Relaxed structures from a DFT study of interstitial W in MoSe2 (P63/mmc)

They can include metastable forms and reference structures, such as a clean host or a free molecule. Learned potentials proposed many of the starting structures, and made any amorphous part.

A periodic cell (Mo18Se36W, charge +5, atomic moments summing to 1 μB), relaxed in r2SCAN+rVV10 with forces of up to 0.20 eV/Å left:
55
Lattice="9.916 0 0 4.958 8.5875 0 0 0 13.0926" pbc="T T T"
W 14.838 8.568 0.058
Se 1.659 0.966 1.681
Se 4.956 0.958 1.689
Se 8.245 0.998 1.673
Se 3.302 3.818 1.683
Se 6.62 3.823 1.67
Se 9.919 3.845 1.694
Se 4.984 6.641 1.669
Se 8.285 6.675 1.695
Se 11.556 6.675 1.692
Mo 3.309 1.916 3.336
Mo 6.594 1.922 3.336
Mo 4.958 4.747 3.333
Mo 13.206 7.626 3.33
Mo 9.912 1.941 3.357
Mo 8.251 4.766 3.351
Mo 11.572 4.77 3.351
Mo 6.63 7.62 3.35
Mo 9.916 7.641 3.352
Se 1.656 0.961 4.991
Se 4.959 0.976 5.001
Se 8.26 0.961 4.985
Se 3.318 3.816 4.999
Se 6.6 3.813 5.002
Se 9.917 3.827 5.011
Se 4.958 6.678 4.982
Se 8.264 6.685 5.008
Se 11.586 6.695 5.001
Se 3.301 1.9 8.075
Se 6.605 1.907 8.072
Se 9.917 1.917 8.097
Se 4.959 4.757 8.071
Se 8.28 4.777 8.094
Se 11.55 4.77 8.092
Se 6.62 7.624 8.1
Se 9.91 7.608 8.087
Se 13.211 7.623 8.096
Mo 4.96 0.947 9.726
Mo 1.674 0.966 9.73
Mo 8.244 0.973 9.724
Mo 3.305 3.819 9.73
Mo 6.623 3.824 9.734
Mo 4.964 6.647 9.721
Mo 9.918 3.831 9.762
Mo 8.283 6.671 9.759
Mo 11.554 6.67 9.754
Se 3.317 1.909 11.392
Se 6.595 1.911 11.393
Se 9.908 1.888 11.412
Se 4.957 4.751 11.397
Se 8.256 4.767 11.42
Se 11.576 4.766 11.405
Se 6.587 7.632 11.408
Se 9.917 7.636 11.405
Se 13.234 7.635 11.382

A periodic cell (Mo18Se36W, charge +5, atomic moments summing to 2.8 μB), relaxed in r2SCAN+rVV10:
55
Lattice="9.916 0 0 4.958 8.5875 0 0 0 13.0926" pbc="T T T"
Se 1.646 0.913 1.734
Se 4.958 0.917 1.693
Se 8.27 0.916 1.726
Se 3.303 3.786 1.689
Se 6.619 3.788 1.678
Se 9.918 3.792 1.71
Se 8.273 6.642 1.712
Se 11.564 6.643 1.715
Se 4.959 6.662 1.722
Mo 3.32 1.884 3.349
Mo 6.59 1.886 3.347
Mo 4.957 4.715 3.344
Mo 9.911 1.895 3.394
Mo 8.253 4.729 3.37
Mo 11.571 4.731 3.372
Mo 6.625 7.582 3.395
Mo 9.913 7.604 3.375
Mo 13.2 7.586 3.394
Se 1.672 0.933 5.008
Se 4.963 0.943 5.005
Se 8.248 0.935 5.009
Se 3.324 3.782 5.002
Se 6.599 3.779 5.001
Se 9.919 3.797 5.021
Se 4.96 6.629 5.009
Se 8.276 6.642 5.023
Se 11.564 6.644 5.025
Se 3.309 1.906 8.053
Se 6.598 1.909 8.055
Se 9.913 1.922 8.07
Se 4.955 4.753 8.057
Se 8.275 4.772 8.078
Se 11.55 4.769 8.076
Se 6.625 7.616 8.07
Se 9.911 7.608 8.073
Se 13.202 7.617 8.07
Mo 4.961 0.948 9.704
Mo 1.674 0.965 9.685
Mo 8.248 0.968 9.684
Mo 3.302 3.82 9.706
Mo 6.62 3.821 9.709
Mo 9.916 3.836 9.735
Mo 4.963 6.656 9.685
Mo 8.284 6.666 9.731
Mo 11.554 6.667 9.73
Se 13.227 7.638 11.346
Se 3.31 1.908 11.364
Se 6.6 1.909 11.367
Se 9.914 1.889 11.357
Se 4.955 4.759 11.369
Se 8.255 4.764 11.401
Se 11.57 4.766 11.39
Se 6.604 7.634 11.353
Se 9.915 7.634 11.386
W 4.959 8.57 13.085

A periodic cell (Mo18Se36W, charge +1, atomic moments summing to 0.9 μB), relaxed in r2SCAN+rVV10 with forces of up to 0.25 eV/Å left:
55
Lattice="9.916 0 0 4.958 8.5875 0 0 0 13.0926" pbc="T T T"
Se 1.655 0.97 1.677
Se 4.971 0.962 1.671
Se 8.282 0.962 1.683
Se 3.314 3.828 1.688
Se 6.627 3.829 1.68
Se 4.977 6.69 1.67
Se 8.278 6.675 1.678
Se 11.582 6.68 1.689
Se 9.863 3.787 1.862
Mo 3.309 1.912 3.333
Mo 6.62 1.913 3.331
Mo 4.966 4.773 3.332
Mo 6.632 7.644 3.326
Mo 9.923 7.632 3.333
Mo 13.227 7.635 3.332
Mo 9.92 1.866 3.396
Mo 8.23 4.793 3.395
Mo 11.58 4.777 3.367
Se 1.686 0.947 5.005
Se 8.249 0.94 5.008
Se 4.97 0.961 4.977
Se 3.325 3.822 4.995
Se 6.593 3.811 5.009
Se 9.92 3.819 5.034
Se 4.976 6.689 4.971
Se 8.273 6.712 5.005
Se 11.583 6.694 4.997
Se 3.278 1.841 7.933
Se 5.05 4.822 7.941
Se 9.848 7.641 7.934
Se 13.318 7.681 7.94
Se 6.639 1.917 7.971
Se 11.611 4.792 8.047
Se 6.622 7.637 8.013
Se 9.947 1.977 8.069
Se 8.344 4.759 8.069
Mo 3.488 3.771 9.534
Mo 11.628 6.859 9.536
Mo 8.261 0.946 9.634
Mo 4.964 0.955 9.61
Mo 6.605 3.811 9.633
Mo 1.673 0.94 9.683
Mo 5.003 6.702 9.7
Mo 8.265 6.701 9.682
Mo 10.004 3.865 9.782
Se 9.903 1.823 11.319
Se 3.344 1.923 11.284
Se 6.598 1.896 11.297
Se 8.183 4.797 11.321
W 12.467 5.285 11.297
Se 9.953 7.655 11.283
Se 5.037 4.808 11.437
Se 6.646 7.65 11.369
Se 13.297 7.672 11.441
Se 10.762 4.315 12.376

A periodic cell (Mo18Se36W, charge +1, atomic moments summing to 0.9 μB), relaxed in r2SCAN+rVV10 with forces of up to 0.18 eV/Å left:
55
Lattice="9.916 0 0 4.958 8.5875 0 0 0 13.0926" pbc="T T T"
Se 4.948 0.956 1.55
Se 8.259 0.974 1.543
Se 3.312 3.809 1.539
Se 9.897 3.813 1.545
Se 4.968 6.677 1.536
Se 8.256 6.687 1.548
Se 11.56 6.687 1.517
Se 1.641 0.959 1.566
Se 6.593 3.824 1.565
Mo 3.296 1.909 3.208
Mo 6.598 1.906 3.206
Mo 9.899 1.913 3.211
Mo 11.565 4.742 3.162
Mo 4.941 4.776 3.211
Mo 8.252 4.772 3.206
Mo 6.598 7.633 3.206
Mo 9.908 7.632 3.195
Mo 13.242 7.645 3.161
Se 11.629 6.646 4.733
Se 1.64 0.962 4.869
Se 4.952 0.959 4.858
Se 8.254 0.952 4.861
Se 3.292 3.817 4.861
Se 6.601 3.822 4.868
Se 9.913 3.828 4.861
Se 4.948 6.691 4.862
Se 8.254 6.682 4.854
Se 10.501 7.29 7.291
Se 3.261 1.882 8.196
Se 9.867 1.924 8.241
Se 11.564 4.668 8.223
Se 6.6 7.645 8.186
Se 13.284 7.662 8.217
Se 6.571 1.939 8.301
Se 4.981 4.734 8.313
Se 8.188 4.727 8.285
W 9.054 8.129 8.824
Mo 11.532 6.678 9.734
Mo 1.578 0.974 9.907
Mo 8.236 0.959 9.917
Mo 3.266 3.802 9.937
Mo 9.887 3.828 9.915
Mo 4.939 6.677 9.93
Mo 6.64 3.774 10.017
Mo 7.897 6.4 10.13
Mo 4.974 1.403 10.167
Se 9.769 7.687 11.247
Se 11.534 4.865 11.512
Se 13.106 7.589 11.497
Se 9.889 1.916 11.568
Se 4.914 4.765 11.599
Se 3.128 2.011 11.696
Se 6.438 7.67 11.684
Se 6.738 1.911 11.774
Se 8.293 4.632 11.77

A periodic cell (Mo18Se36W, atomic moments summing to 1.8 μB), relaxed in r2SCAN+rVV10 with forces of up to 0.22 eV/Å left:
55
Lattice="9.916 0 0 4.958 8.5875 0 0 0 13.0926" pbc="T T T"
Se 1.663 0.948 1.516
Se 8.25 0.939 1.538
Se 4.945 6.658 1.54
Se 4.97 0.953 1.554
Se 3.317 3.813 1.556
Se 6.625 3.817 1.577
Se 9.92 3.832 1.551
Se 8.286 6.662 1.554
Se 11.583 6.678 1.573
Mo 3.309 1.897 3.196
Mo 6.618 1.899 3.213
Mo 9.889 1.912 3.161
Mo 4.961 4.763 3.216
Mo 8.279 4.768 3.226
Mo 11.575 4.76 3.216
Mo 6.608 7.587 3.162
Mo 9.92 7.628 3.216
Mo 13.232 7.628 3.217
Se 1.595 0.904 4.723
Se 4.969 0.951 4.861
Se 8.277 0.956 4.867
Se 3.314 3.812 4.863
Se 6.625 3.814 4.88
Se 9.931 3.8 4.872
Se 4.972 6.674 4.87
Se 8.265 6.683 4.873
Se 11.582 6.678 4.877
Se 2.642 1.567 7.278
Se 6.623 1.878 8.204
Se 9.82 1.869 8.247
Se 4.977 4.702 8.189
Se 8.298 4.738 8.246
Se 6.592 7.506 8.237
Se 11.571 4.756 8.296
Se 13.16 7.543 8.346
Se 9.957 7.563 8.287
W 4.16 2.318 8.765
Mo 1.68 0.919 9.79
Mo 6.656 3.798 9.902
Mo 9.937 3.763 9.921
Mo 8.277 6.649 9.917
Mo 8.264 0.917 9.972
Mo 4.985 6.617 9.954
Mo 11.473 6.566 10.022
Mo 5.299 0.644 10.148
Mo 3.277 4.157 10.123
Se 3.422 1.91 11.345
Se 10.001 1.827 11.537
Se 6.629 7.663 11.53
Se 8.271 4.723 11.569
Se 13.228 7.567 11.605
Se 6.744 1.921 11.698
Se 5.083 4.804 11.686
Se 11.435 4.718 11.751
Se 9.851 7.437 11.763

A periodic cell (Mo18Se36W), relaxed in r2SCAN+rVV10 with forces of up to 0.19 eV/Å left:
55
Lattice="9.916 0 0 4.958 8.5875 0 0 0 13.0926" pbc="T T T"
Se 1.664 0.95 1.526
Se 8.252 0.938 1.541
Se 4.948 6.66 1.545
Se 4.967 0.951 1.558
Se 3.317 3.809 1.56
Se 6.623 3.815 1.574
Se 9.92 3.828 1.555
Se 8.281 6.666 1.56
Se 11.585 6.676 1.577
Mo 3.306 1.895 3.207
Mo 6.619 1.899 3.214
Mo 9.891 1.91 3.169
Mo 4.962 4.763 3.218
Mo 8.276 4.766 3.225
Mo 11.576 4.758 3.22
Mo 6.608 7.594 3.173
Mo 9.92 7.625 3.22
Mo 13.232 7.627 3.221
Se 1.593 0.912 4.747
Se 4.973 0.95 4.865
Se 8.277 0.955 4.872
Se 3.315 3.812 4.869
Se 6.625 3.813 4.88
Se 9.928 3.8 4.873
Se 4.972 6.673 4.874
Se 8.264 6.681 4.876
Se 11.582 6.675 4.881
Se 2.718 1.523 7.316
Se 6.609 1.881 8.204
Se 9.819 1.881 8.243
Se 4.971 4.707 8.203
Se 8.301 4.74 8.22
Se 6.586 7.484 8.243
Se 11.571 4.753 8.282
Se 9.956 7.548 8.276
Se 13.157 7.544 8.314
W 4.166 2.342 8.882
Mo 1.677 0.916 9.747
Mo 8.257 0.909 9.946
Mo 6.685 3.817 9.899
Mo 9.93 3.788 9.913
Mo 4.963 6.619 9.945
Mo 8.291 6.626 9.911
Mo 11.487 6.571 10.018
Mo 5.293 0.601 10.132
Mo 3.228 4.193 10.139
Se 3.426 1.916 11.284
Se 9.996 1.827 11.499
Se 6.628 7.663 11.5
Se 8.267 4.722 11.583
Se 13.226 7.582 11.609
Se 6.748 1.923 11.663
Se 5.088 4.814 11.671
Se 11.413 4.732 11.774
Se 9.858 7.428 11.773

A periodic cell (Mo18Se36W, charge -1, atomic moments summing to 2.7 μB), relaxed in r2SCAN+rVV10 with forces of up to 0.21 eV/Å left:
55
Lattice="9.916 0 0 4.958 8.5875 0 0 0 13.0926" pbc="T T T"
Se 5.994 4.112 0.723
Se 1.645 0.94 1.671
Se 4.907 0.915 1.728
Se 8.247 0.951 1.65
Se 3.188 3.796 1.685
Se 9.866 3.82 1.653
Se 8.255 6.75 1.701
Se 4.902 6.758 1.687
Se 11.48 6.716 1.762
W 7.436 3.281 2.262
Mo 4.982 4.738 3.198
Mo 9.951 1.874 3.338
Mo 3.265 1.887 3.366
Mo 11.513 4.781 3.382
Mo 6.594 7.639 3.361
Mo 13.199 7.627 3.396
Mo 8.475 5.096 3.534
Mo 9.794 7.673 3.461
Mo 6.462 1.479 3.583
Se 6.699 3.749 4.77
Se 3.355 3.853 4.941
Se 1.607 0.955 5.024
Se 4.947 6.57 4.957
Se 11.53 6.685 5.045
Se 8.35 0.868 5.101
Se 9.97 3.803 5.092
Se 4.744 0.936 5.234
Se 8.155 6.834 5.23
Se 4.945 4.758 8.05
Se 3.285 1.885 8.088
Se 6.6 1.898 8.084
Se 9.912 1.897 8.099
Se 8.252 4.759 8.083
Se 11.542 4.767 8.07
Se 6.609 7.639 8.086
Se 9.914 7.624 8.101
Se 13.194 7.633 8.068
Mo 8.255 0.944 9.741
Mo 4.95 0.952 9.748
Mo 3.267 3.802 9.704
Mo 6.597 3.813 9.732
Mo 9.909 3.811 9.744
Mo 4.939 6.7 9.699
Mo 8.256 6.67 9.745
Mo 11.567 6.667 9.75
Mo 1.648 0.945 9.759
Se 4.88 4.801 11.277
Se 3.298 1.906 11.408
Se 6.603 1.899 11.394
Se 9.905 1.897 11.411
Se 8.253 4.759 11.395
Se 11.559 4.754 11.405
Se 6.594 7.611 11.403
Se 9.909 7.62 11.408
Se 13.216 7.625 11.4

A periodic cell (Mo18Se36W, charge -2, atomic moments summing to 1.7 μB), relaxed in r2SCAN+rVV10 with forces of up to 0.17 eV/Å left:
55
Lattice="9.916 0 0 4.958 8.5875 0 0 0 13.0926" pbc="T T T"
Se 4.962 0.938 1.65
Se 1.653 0.938 1.668
Se 8.268 0.939 1.673
Se 3.301 3.805 1.658
Se 6.625 3.806 1.657
Se 4.962 6.667 1.654
Se 8.262 6.667 1.663
Se 11.575 6.662 1.66
Se 9.911 3.877 1.777
Mo 3.303 1.892 3.316
Mo 6.611 1.896 3.319
Mo 9.917 1.901 3.333
Mo 4.962 4.75 3.31
Mo 6.617 7.618 3.327
Mo 9.919 7.612 3.317
Mo 13.217 7.614 3.324
Mo 8.245 4.782 3.365
Mo 11.586 4.777 3.358
Se 1.657 0.943 4.983
Se 4.96 0.935 4.965
Se 8.267 0.94 4.983
Se 3.322 3.803 4.979
Se 6.601 3.805 4.984
Se 9.922 3.807 5.013
Se 4.963 6.66 4.966
Se 8.27 6.685 5.001
Se 11.573 6.678 5.001
Se 3.421 2.048 7.839
Se 6.535 2.045 7.847
Se 6.651 7.448 7.965
Se 13.23 7.513 7.977
Se 9.931 7.638 8.037
Se 8.39 4.675 8.149
Se 4.981 4.763 8.06
Se 11.491 4.71 8.159
Se 9.938 1.738 8.263
Mo 2.084 0.816 9.469
Mo 7.891 0.881 9.52
Mo 4.981 1.048 9.619
Mo 3.344 3.799 9.71
Mo 6.61 3.792 9.717
Mo 4.986 6.592 9.739
Mo 8.277 6.674 9.686
Mo 11.604 6.725 9.694
Mo 9.957 3.661 9.912
W 9.961 0.887 10.755
Se 3.349 1.884 11.337
Se 9.932 7.692 11.319
Se 6.579 1.906 11.367
Se 4.976 4.72 11.402
Se 8.248 4.811 11.389
Se 11.643 4.842 11.38
Se 6.628 7.599 11.436
Se 13.264 7.624 11.429
Se 10.039 2.511 12.375

A periodic cell (Mo18Se36W, charge -4), relaxed in r2SCAN+rVV10 with forces of up to 0.12 eV/Å left:
55
Lattice="9.916 0 0 4.958 8.5875 0 0 0 13.0926" pbc="T T T"
Se 3.303 3.818 1.53
Se 4.962 6.682 1.521
Se 8.284 6.703 1.524
Se 11.575 6.66 1.528
Se 1.678 0.952 1.555
Se 4.982 0.964 1.58
Se 8.27 0.973 1.553
Se 6.636 3.808 1.566
Se 9.92 3.821 1.585
Mo 3.311 1.927 3.213
Mo 6.645 1.906 3.241
Mo 9.932 1.882 3.23
Mo 4.956 4.738 3.177
Mo 8.261 4.838 3.225
Mo 11.59 4.773 3.221
Mo 6.641 7.624 3.207
Mo 9.926 7.617 3.212
Mo 13.191 7.65 3.179
Se 4.904 6.651 4.752
Se 8.284 0.941 4.893
Se 1.687 0.952 4.882
Se 4.97 0.956 4.885
Se 3.321 3.826 4.888
Se 6.623 3.835 4.887
Se 9.915 3.825 4.875
Se 8.289 6.711 4.896
Se 11.588 6.675 4.889
Se 6.082 7.303 7.247
Se 3.311 1.894 8.192
Se 6.621 1.917 8.241
Se 9.911 7.636 8.174
Se 9.878 1.942 8.289
Se 4.878 4.686 8.283
Se 8.284 4.702 8.282
Se 11.495 4.717 8.32
Se 13.116 7.604 8.285
W 7.484 8.137 8.877
Mo 5.186 6.803 9.667
Mo 5.002 0.968 9.901
Mo 8.254 0.979 9.92
Mo 6.634 3.806 9.92
Mo 3.228 3.738 9.965
Mo 9.818 3.754 10.041
Mo 11.461 6.645 9.957
Mo 1.53 1.34 10.142
Mo 8.54 6.372 10.124
Se 4.944 4.903 11.445
Se 13.33 7.545 11.437
Se 6.758 7.706 11.413
Se 6.588 1.896 11.583
Se 11.556 4.759 11.63
Se 3.409 1.956 11.695
Se 10.009 7.677 11.697
Se 9.727 1.904 11.779
Se 8.182 4.613 11.781

A periodic cell (Mo18Se36W, charge -2, atomic moments summing to 1.8 μB), relaxed in r2SCAN+rVV10 with forces of up to 0.15 eV/Å left:
55
Lattice="9.916 0 0 4.958 8.5875 0 0 0 13.0926" pbc="T T T"
Se 1.66 0.948 1.52
Se 8.255 0.935 1.534
Se 4.95 6.661 1.539
Se 4.968 0.95 1.551
Se 3.316 3.809 1.558
Se 6.626 3.815 1.575
Se 9.92 3.83 1.552
Se 8.282 6.662 1.56
Se 11.582 6.674 1.575
Mo 3.307 1.894 3.204
Mo 6.619 1.895 3.212
Mo 9.889 1.911 3.169
Mo 4.961 4.765 3.217
Mo 8.28 4.765 3.231
Mo 11.575 4.757 3.223
Mo 6.607 7.594 3.172
Mo 9.918 7.631 3.222
Mo 13.233 7.627 3.221
Se 1.592 0.914 4.748
Se 4.971 0.954 4.867
Se 8.276 0.952 4.876
Se 3.317 3.807 4.875
Se 6.621 3.811 4.883
Se 9.93 3.798 4.88
Se 4.971 6.673 4.877
Se 8.263 6.683 4.882
Se 11.58 6.677 4.883
Se 2.735 1.517 7.284
Se 6.618 1.879 8.195
Se 4.982 4.715 8.202
Se 8.3 4.739 8.235
Se 9.823 1.877 8.26
Se 11.554 4.758 8.276
Se 6.583 7.488 8.26
Se 9.951 7.533 8.27
Se 13.16 7.543 8.324
W 4.18 2.362 8.845
Mo 1.748 0.956 9.728
Mo 6.678 3.804 9.902
Mo 9.931 3.8 9.921
Mo 8.306 6.625 9.92
Mo 8.23 0.911 9.951
Mo 4.953 6.597 9.954
Mo 11.474 6.566 10.025
Mo 5.263 0.606 10.109
Mo 3.21 4.178 10.123
Se 3.44 1.928 11.338
Se 10.011 1.818 11.486
Se 6.63 7.682 11.49
Se 8.264 4.72 11.585
Se 13.224 7.582 11.607
Se 6.726 1.915 11.67
Se 5.078 4.794 11.673
Se 11.41 4.731 11.775
Se 9.857 7.437 11.773

A periodic cell (Mo18Se36W, charge +1, atomic moments summing to 0.9 μB), relaxed in r2SCAN+rVV10 with forces of up to 0.20 eV/Å left:
55
Lattice="9.916 0 0 4.958 8.5875 0 0 0 13.0926" pbc="T T T"
Se 8.25 0.938 1.542
Se 1.666 0.951 1.524
Se 4.948 6.658 1.545
Se 4.967 0.953 1.557
Se 3.318 3.81 1.56
Se 6.623 3.815 1.575
Se 9.922 3.829 1.553
Se 8.284 6.665 1.556
Se 11.585 6.677 1.574
Mo 3.308 1.897 3.203
Mo 6.617 1.899 3.214
Mo 9.889 1.911 3.164
Mo 4.962 4.762 3.218
Mo 8.276 4.767 3.223
Mo 11.575 4.759 3.216
Mo 6.609 7.592 3.168
Mo 9.92 7.626 3.217
Mo 13.231 7.626 3.219
Se 1.593 0.91 4.735
Se 4.971 0.949 4.864
Se 8.277 0.956 4.867
Se 3.313 3.812 4.867
Se 6.626 3.814 4.879
Se 9.929 3.801 4.87
Se 4.973 6.673 4.871
Se 8.267 6.681 4.872
Se 11.583 6.675 4.878
Se 2.687 1.516 7.315
Se 6.599 1.87 8.196
Se 9.815 1.884 8.229
Se 4.964 4.699 8.191
Se 8.286 4.731 8.228
Se 6.588 7.48 8.227
Se 11.574 4.764 8.3
Se 13.161 7.545 8.327
Se 9.962 7.553 8.294
W 4.151 2.335 8.838
Mo 1.663 0.907 9.745
Mo 6.66 3.799 9.904
Mo 9.923 3.775 9.912
Mo 4.976 6.62 9.948
Mo 8.275 6.629 9.911
Mo 8.264 0.914 9.951
Mo 11.493 6.579 10.026
Mo 5.321 0.629 10.158
Mo 3.268 4.207 10.156
Se 3.42 1.915 11.266
Se 10.003 1.826 11.51
Se 6.63 7.669 11.511
Se 8.263 4.718 11.578
Se 13.235 7.583 11.609
Se 6.762 1.916 11.697
Se 5.093 4.823 11.7
Se 11.417 4.728 11.765
Se 9.852 7.431 11.768

A periodic cell (Mo38Se76W, charge +2, atomic moments summing to 1.9 μB), relaxed in r2SCAN+rVV10:
115
Lattice="-11.5687 -8.5875 0 -13.2214 5.725 0 -6.6107 0 -13.0926" pbc="T T T"
Se -24.797 -4.761 -11.469
Se -21.487 -4.761 -11.468
Se -14.863 -4.761 -11.464
Se -26.434 -1.903 -11.466
Se -23.135 -1.906 -11.48
Se -19.826 -1.918 -11.471
Se -16.519 -1.917 -11.47
Se -13.21 -1.896 -11.475
Se -9.9 -1.894 -11.461
Se -21.481 0.947 -11.475
Se -18.172 0.942 -11.468
Se -24.777 0.965 -11.475
Se -14.881 0.961 -11.471
Se -11.577 0.964 -11.472
Se -16.531 3.827 -11.45
Se -16.551 -7.636 -11.393
Se -18.17 -4.777 -11.447
Se -8.23 0.981 -11.397
Se -19.804 3.829 -11.401
Mo -14.85 -6.665 -9.799
Mo -26.444 -3.809 -9.799
Mo -23.137 -3.808 -9.815
Mo -19.827 -3.82 -9.801
Mo -16.519 -3.815 -9.797
Mo -13.209 -3.805 -9.815
Mo -21.484 -0.957 -9.818
Mo -18.172 -0.962 -9.813
Mo -14.869 -0.951 -9.816
Mo -8.274 -0.958 -9.758
Mo -24.78 -0.949 -9.817
Mo -11.56 -0.944 -9.808
Mo -23.124 1.915 -9.81
Mo -19.829 1.879 -9.804
Mo -16.529 1.912 -9.802
Mo -13.227 1.914 -9.813
Mo -9.941 1.924 -9.802
Mo -18.177 -6.633 -9.722
Mo -18.145 4.754 -9.732
Se -11.56 -4.765 -8.156
Se -23.134 -1.904 -8.154
Se -19.832 -1.904 -8.152
Se -13.217 -1.9 -8.154
Se -14.874 0.952 -8.153
Se -13.215 3.821 -8.15
Se -16.499 -7.618 -8.105
Se -21.494 -4.76 -8.145
Se -14.851 -4.758 -8.144
Se -18.174 -4.725 -8.104
Se -26.424 -1.895 -8.143
Se -16.516 -1.9 -8.148
Se -9.929 -1.914 -8.128
Se -21.484 0.941 -8.148
Se -18.177 0.938 -8.144
Se -11.581 0.963 -8.145
Se -8.289 0.969 -8.111
Se -19.834 3.788 -8.116
Se -16.495 3.8 -8.111
Se -14.905 -6.662 -4.982
Se -11.567 -6.651 -4.977
Se -23.112 -3.831 -4.982
Se -21.471 -0.949 -4.964
Se -13.227 1.863 -4.989
Se -14.901 4.755 -4.988
Se -18.185 -6.684 -4.943
Se -19.819 -3.826 -4.947
Se -16.527 -3.814 -4.94
Se -13.224 -3.801 -4.949
Se -9.917 -3.804 -4.945
Se -18.184 -0.963 -4.939
Se -14.885 -0.962 -4.945
Se -11.569 -0.959 -4.941
Se -8.266 -0.958 -4.939
Se -4.976 -0.968 -4.95
Se -19.841 1.902 -4.937
Se -16.55 1.895 -4.949
Se -9.907 1.897 -4.948
Mo -13.256 -7.617 -3.361
Mo -13.224 3.77 -3.371
Mo -21.46 -4.786 -3.291
Mo -18.174 -4.776 -3.279
Mo -14.872 -4.775 -3.291
Mo -8.277 -4.778 -3.283
Mo -11.571 -4.741 -3.289
Mo -23.127 -1.904 -3.335
Mo -19.841 -1.919 -3.284
Mo -16.531 -1.911 -3.277
Mo -13.228 -1.901 -3.28
Mo -9.916 -1.906 -3.275
Mo -6.62 -1.914 -3.276
Mo -18.192 0.942 -3.278
Mo -8.263 0.946 -3.278
Mo -4.957 0.947 -3.294
Mo -14.881 0.953 -3.296
Mo -11.574 0.957 -3.292
Mo -16.551 3.802 -3.294
Se -11.597 -6.692 -1.692
Se -23.171 -3.843 -1.695
Se -14.849 4.773 -1.7
Se -14.869 -6.69 -1.643
Se -19.824 -3.826 -1.621
Se -16.519 -3.823 -1.622
Se -13.229 -3.804 -1.625
Se -9.92 -3.81 -1.618
Se -6.624 -3.827 -1.618
Se -21.501 -0.968 -1.632
Se -18.191 -0.967 -1.618
Se -8.266 -0.957 -1.613
Se -4.967 -0.959 -1.627
Se -14.882 -0.946 -1.623
Se -11.574 -0.944 -1.622
Se -16.538 1.898 -1.629
Se -13.231 1.915 -1.646
Se -9.914 1.898 -1.625
Se -6.604 1.899 -1.624
W 0 0 0

A periodic cell (Mo38Se76W), relaxed in r2SCAN+rVV10:
115
Lattice="-11.5687 -8.5875 0 -13.2214 5.725 0 -6.6107 0 -13.0926" pbc="T T T"
Se -16.531 -7.641 -11.505
Se -14.866 -4.752 -11.456
Se -18.187 -4.728 -11.471
Se -26.427 -1.906 -11.451
Se -8.309 0.952 -11.488
Se -19.85 3.785 -11.469
Se -16.498 3.796 -11.468
Se -24.783 -4.777 -11.424
Se -21.492 -4.754 -11.437
Se -23.127 -1.894 -11.419
Se -19.834 -1.882 -11.422
Se -16.52 -1.886 -11.43
Se -13.216 -1.893 -11.428
Se -9.939 -1.912 -11.429
Se -24.782 0.966 -11.428
Se -21.492 0.953 -11.421
Se -18.171 0.952 -11.426
Se -14.861 0.955 -11.425
Se -11.575 0.962 -11.43
Mo -18.218 -6.665 -9.869
Mo -18.185 4.738 -9.855
Mo -14.884 -6.679 -9.824
Mo -26.444 -3.815 -9.788
Mo -23.139 -3.808 -9.769
Mo -19.833 -3.802 -9.784
Mo -16.527 -3.81 -9.795
Mo -13.219 -3.807 -9.78
Mo -8.267 -0.95 -9.806
Mo -24.788 -0.945 -9.777
Mo -21.484 -0.944 -9.754
Mo -18.175 -0.948 -9.763
Mo -14.869 -0.948 -9.763
Mo -11.569 -0.943 -9.764
Mo -23.137 1.914 -9.76
Mo -19.834 1.905 -9.777
Mo -16.517 1.911 -9.776
Mo -13.218 1.912 -9.76
Mo -9.923 1.917 -9.785
Se -16.606 -7.665 -8.285
Se -18.177 -4.787 -8.152
Se -8.253 0.965 -8.157
Se -21.478 -4.763 -8.119
Se -14.882 -4.776 -8.149
Se -11.574 -4.765 -8.109
Se -26.457 -1.902 -8.147
Se -23.144 -1.902 -8.103
Se -19.825 -1.907 -8.104
Se -16.522 -1.915 -8.112
Se -13.218 -1.907 -8.105
Se -9.9 -1.89 -8.115
Se -21.478 0.967 -8.099
Se -18.172 0.967 -8.111
Se -14.873 0.961 -8.103
Se -11.557 0.967 -8.105
Se -19.826 3.83 -8.149
Se -16.541 3.834 -8.139
Se -13.228 3.83 -8.11
Se -15.425 -7.05 -5.754
Se -18.262 -6.658 -4.856
Se -9.91 -3.843 -4.852
Se -4.961 -1.09 -4.856
Se -19.866 1.864 -4.853
Se -11.584 -6.706 -4.84
Se -23.174 -3.892 -4.797
Se -13.228 -3.864 -4.837
Se -19.859 -3.84 -4.836
Se -16.558 -3.768 -4.78
Se -21.524 -1.008 -4.825
Se -18.224 -0.966 -4.847
Se -14.919 -1.003 -4.788
Se -11.597 -1.014 -4.827
Se -8.281 -0.986 -4.847
Se -16.529 1.846 -4.824
Se -13.223 1.812 -4.832
Se -9.938 1.869 -4.849
Se -14.818 4.659 -4.781
W -14.019 -6.226 -4.141
Mo -4.948 0.926 -3.336
Mo -21.499 -4.821 -3.175
Mo -18.206 -4.765 -3.165
Mo -8.285 -4.804 -3.176
Mo -9.921 -1.953 -3.179
Mo -6.623 -1.954 -3.19
Mo -19.853 -1.929 -3.175
Mo -18.226 0.922 -3.182
Mo -14.877 0.897 -3.152
Mo -11.56 0.89 -3.174
Mo -8.281 0.933 -3.189
Mo -16.513 3.744 -3.163
Mo -11.498 -4.755 -3.149
Mo -23.14 -1.965 -3.131
Mo -16.637 -1.874 -3.114
Mo -13.234 -1.937 -3.126
Mo -13.214 3.647 -3.114
Mo -12.894 -8.009 -2.92
Mo -14.998 -4.355 -2.915
Se -14.777 -6.662 -1.777
Se -4.954 -0.932 -1.587
Se -6.559 1.858 -1.588
Se -23.133 -3.901 -1.492
Se -19.877 -3.851 -1.517
Se -9.881 -3.826 -1.485
Se -6.637 -3.833 -1.518
Se -21.484 -0.997 -1.505
Se -14.914 -0.979 -1.481
Se -11.557 -0.988 -1.501
Se -8.262 -0.976 -1.529
Se -18.272 -0.924 -1.478
Se -16.57 1.842 -1.514
Se -13.196 1.763 -1.472
Se -9.907 1.86 -1.514
Se -11.434 -6.668 -1.407
Se -13.117 -3.752 -1.396
Se -16.751 -3.726 -1.322
Se -14.878 4.475 -1.322
